Simulation summary

Q: What does PBE+D3(BJ) give for orthorhombic tungsten(IV) telluride (Pmn21) (ε_[010] = +2%, uniaxial)?
A: The lattice parameter a is 3.472 Å, the b is 6.388 Å, the c-axis lattice parameter is 13.47 Å, the ρ_calc is 9.761 g/cc, the average nearest-neighbor distance is 2.745 Å and the minimum first-shell distance around W is 2.708 Å.
As measured, WTe2 (Pmn21) has a = 3.477, b = 6.249, c = 14.018 Å (single crystal, 113 K, single-crystal X-ray diffraction, on the paper's own axes). As measured, unstrained WTe2 (orthorhombic, Pmn21) has a density of 9.44 g/cm³.

Q: What does PET-OMat-S (machine-learned potential) give for rhombohedral LaBi2FeO6 (R3)?
A: The C11 is 138.4 GPa, the C12 is 115.7 GPa, the C13 is 51.43 GPa, the C33 is 100.3 GPa and the C44 is 25.18 GPa.

Q: What does GGA-PBE give for NbMoRuCo (Pmmm) (-2.4% biaxial strain in the (001) plane) (remark: doubtful)?
A: The E(ε) − E(0) is 13.65 meV per atom.

Q: What does rev-vdW-DF2 give for cubic MgZnSc4O8 (F-43m) (ε_[001] = +2.4%, uniaxial)?
A: The calculated minimum direct energy gap is 3.485 eV.

Q: What does WC give for orthorhombic ordered W0.6Mo0.4 (Fmmm)?
A: The mean density of states in a window of roughly ±0.2 eV centred on EF is 0.539 states/eV per atom.

Q: What does HSE03 give for In5AlP5As (P3m1)?
A: The calculated energy gap is 1.15 eV.

Q: What does SCAN give for PbGdV2O5 (P4/mmm)?
A: The total magnetic moment per atom is 1.13 μB per atom.

Task: estimate the GGA-PBE result for CaCuO2 (Cmcm) (on the lattice of SrCuO2).
Answer: mean density of states in a window of roughly ±0.2 eV centred on EF 0.182 states/eV per atom

Task: estimate the GGA-PBE result for monoclinic Ag10Cu2Sn3Sb (Pm) (ε_[010] = +0.8%, uniaxial).
Answer: cell volume per atom 18.7 Å³/atom

Q: What does GGA-PBE give for monoclinic Mn4ZnO8 (C2/m) (+1.6% (001) biaxial strain)?
A: The cell volume per atom is 11.6 Å³/atom.

Q: What does GGA-PBEsol give for Zr3S (P6322)?
A: The formation energy is -0.87 eV/atom.

Q: What does GGA-PBE give for rhombohedral CuInSSe (R3m) (ε_[11-20] = +1%, uniaxial) (remark: doubtful: the gap is so narrow that the bands may be crossed or inverted)?
A: The calculated minimum direct energy gap is 0.038 eV.
Measurements on unstrained CuInSSe (alloy, I-42d) find a band gap of 1.2 eV.

Q: What does EAM (force field) give for trigonal WTa2 (P-3m1)?
A: The lowest q = 0 optical phonon frequency ν_opt (minus sign if imaginary) is 98.50 cm^-1.

Task: estimate the r²SCAN result for cubic YCd3 (Fm-3m) (under an applied pressure of 4 GPa).
Answer: lowest q = 0 optical phonon frequency ν_opt (minus sign if imaginary) 109.8 cm^-1

Task: estimate the GGA-PBEsol result for Al3NP2 (C222) (-1% uniaxial strain along [100]).
Answer: lattice parameter a 5.042 Å, b 15.22 Å, c-axis lattice parameter 5.125 Å, ρ_calc 2.650 g/cc, average nearest-neighbor distance 2.092 Å and minimum first-shell distance around P 2.299 Å

Q: What does MACE-MPA-0+D3(BJ) (machine-learned potential) give for trigonal Hf3Zr2S3Se7 (P3m1)?
A: The C44 is 10.24 GPa and the νH is 0.200.

Q: What does GGA-PBEsol give for Ag3Cu3Sn2 (Pmm2) (+0.75% biaxial strain in the (001) plane)?
A: The first-shell Cu bond distance (max.) is 3.144 Å and the perpendicular strain ε⊥ along the (001) normal is -1.085 %.

Task: estimate the GGA-PBE result for Al3ScN4 (P-43m) (-1.6% uniaxial strain along [110]).
Answer: cell volume per atom 11.5 Å³/atom

Task: estimate the PET-OMat-S (machine-learned potential) result for monoclinic ordered In0.75Ga0.25N (Pm).
Answer: formation energy -0.07 eV/atom

Q: What does GGA-PBEsol give for orthorhombic Cd2HgS2Se (Imm2)?
A: The ρ_calc is 6.021 g/cc, the average nearest-neighbor distance is 2.550 Å, the lattice parameter a is 4.199 Å, the b is 12.59 Å, the c-axis lattice parameter is 5.933 Å and the Hg-site bond length averaged over the 4 nearest neighbours is 2.598 Å.

Q: What does GGA-PBEsol give for monoclinic TaW5Mo2 (Pm) (under biaxial strain of +2% in the (010) plane, other dimensions fixed)?
A: The average nearest-neighbor distance is 2.750 Å, the minimum first-shell distance around W is 2.744 Å and the first-shell W bond distance (max.) is 2.842 Å.

Q: What does GGA-PBE give for orthorhombic PtNiGeSi (Pmc21)?
A: The formation energy is -0.46 eV/atom.

Task: estimate the PBE+D3(BJ) result for tetragonal Tl2SbBi (P4/mmm) (under an applied pressure of 6 GPa).
Answer: cell volume per atom 26.5 Å³/atom

Task: estimate the r²SCAN result for YInAlN3 (Imm2).
Answer: lattice parameter a 3.189 Å, b 4.693 Å, c-axis lattice parameter 9.600 Å, ρ_calc 6.304 g/cc, average nearest-neighbor distance 2.177 Å and minimum first-shell distance around N 2.108 Å